First-principles data

PBE+D3 predicts that corundum-type In2O3 [R-3c, no. 167] has a cell volume per atom of 13.3 Å³/atom. In the lab, it shows a volume of 12.61 Å³/atom (diffraction). LAK predicts that ZrWSe4 [Pmn2_1, no. 31] (remark: doubtful: it includes the strain energy of another functional's geometry) has an E_form of -0.73 eV/atom. PBEsol+D3 gives cubic TlCsCl3 [Fm-3m, no. 225] an average electron effective mass of 0.21 m_e. PBE+D3(BJ) gives MoTaS2Se2 [P3m1, no. 156] (under biaxial strain of +1.5% in the (0001) plane) an a-axis length of 3.336 Å, a unit-cell parameter c of 24.60 Å, a crystallographic density Dx of 6.989 g/cm^3, a nearest-neighbor distance averaged over all atoms of 2.500 Å, a shortest S–neighbor distance in the first coordination shell of 2.434 Å and a longest S–X distance (X = first-shell neighbor) of 2.459 Å. PBEsol gives ordered NdAl0.5Ga0.5O3 [R-3, no. 148] (under biaxial strain of +1.5% in the (0001) plane) a magnetic moment per atom of 0.60 μB/atom. GLLB-SC gives cerussite (PbCO3) [Pnma, no. 62] an orientationally averaged effective hole mass (harmonic average) of 1.496 m_e. PET-OMat-S (machine-learned potential) predicts that Mo2YRbO6 [P4/mmm, no. 123] has a shear modulus (VRH average) of 53.88 GPa, an E_Hill of 144.9 GPa, an elastic stiffness c11 of 200.7 GPa, an elastic stiffness c12 of 158.0 GPa, an elastic stiffness c13 of 82.19 GPa and an elastic stiffness c33 of 360.3 GPa. PBE predicts that ordered Hf0.25Zr0.25Ti0.5Se2 [Pmm2, no. 25] (under biaxial strain of +2% in the (001) plane) (remark: doubtful: the average over energy may be far from the value at the Fermi level itself, and can even change the other way) has an average DOS within approximately ±0.4 eV of the Fermi level of 0.325 states/eV per atom. PET-OMAD-S (machine-learned potential) gives ordered CdS0.25Se0.5Te0.25 [P3m1, no. 156] a shear modulus (VRH average) of 15.01 GPa, an E_Hill of 40.87 GPa, an elastic stiffness c11 of 69.42 GPa, an elastic stiffness c12 of 42.04 GPa, an elastic stiffness c13 of 34.37 GPa and an elastic stiffness c33 of 83.39 GPa. LDA predicts that TaPtS4 [P2/m] has an average DOS within approximately ±0.2 eV of the Fermi level of 0.544 states/eV per atom. PBE gives CsCl-type NiSi an average DOS within approximately ±0.2 eV of the Fermi level of 0.277 states/eV per atom and a ⟨vF⟩ of 7.070 10⁵ m/s. MACE-MPA-0 (machine-learned potential) predicts that α-FeF3 has a cell volume per atom of 14.7 Å³/atom. When it is measured, the volume is 12.98 Å³/atom (diffraction).